DFT results

According to rVV10, Al3InS4F4 (space group P3m1) (remark: without LO-TO splitting) has a maximum zone-center phonon frequency (no LO-TO splitting) of 769 cm^-1. At the BEEF-vdW level, GaIn3AsSb3 (space group R3m) ((10-10) in-plane biaxial strain of +1.6%) shows an energy difference ΔE with respect to the unstrained lattice of 3.720 meV per atom and a half-trace of the in-plane stress tensor (compression negative) of 1.114 GPa. According to PET-MAD-S 1.6 (machine-learned potential), PdRuHf2As2 (space group I-42d) has a bulk elastic modulus of 167 GPa. At the SevenNet-l3i5 (machine-learned potential) level, Ca5Pt2Sn (space group I4/mcm) (remark: without LO-TO splitting) shows a maximum zone-center phonon frequency (no LO-TO splitting) of 194 cm^-1. At the r2SCAN+D3(BJ) level, S2As2O9 (space group P21/c) shows a shortest O nearest-neighbour distance of 1.432 Å and a longest O bond length in the first coordination shell of 1.760 Å. At the SOGGA level, Cd3BeS3Se (space group P4/mmm) shows a reflectivity R(λ = 589 nm) of 33.03 %, a refractive index n (λ = 589 nm) of 3.697, an optical constant k at λ = 589 nm of 0.142, a refractive index n (λ = 193 nm) of 1.229 and an optical constant k at λ = 193 nm of 1.963. According to PBE0, SnTeS4 (space group P1) (remark: doubtful: it includes the strain energy of another functional's geometry) has an energy per atom referenced to the C2/m atomic arrangement of -22.01 meV per atom. At the SCAN level, In5GaAs4Sb2 (space group Pmm2) (remark: doubtful: it includes the strain energy of another functional's geometry) shows an E_form of -0.25 eV per atom. At the PET-OMAD-S (machine-learned potential) level, ZrNbSi2Bi2 (space group P4mm) shows a volume of 20.0 Å³/atom. According to optB86b-vdW, Al8Ni2Rh4IrAg (space group Imm2) has an electronic DOS in a window of about ±0.4 eV centered on the Fermi energy of 0.433 states/eV per atom. In experiments on C6H8N2O3 (C2/c) at ambient pressure, the volume is 9.15 Å³/atom (120 K, diffraction). At the r2SCAN+D3(BJ) level, C6H8N2O3 (space group C2/c) (at 1.5 GPa) shows a volume of 8.1 Å³/atom. Experiment gives unstrained TiSi2 (Fddd) a volume of 14.14 Å³/atom (diffraction). At the HSE06 level, C40 TiSi2 (space group P6222) (-2% biaxial strain in the (10-10) plane) shows a volume of 13.4 Å³/atom.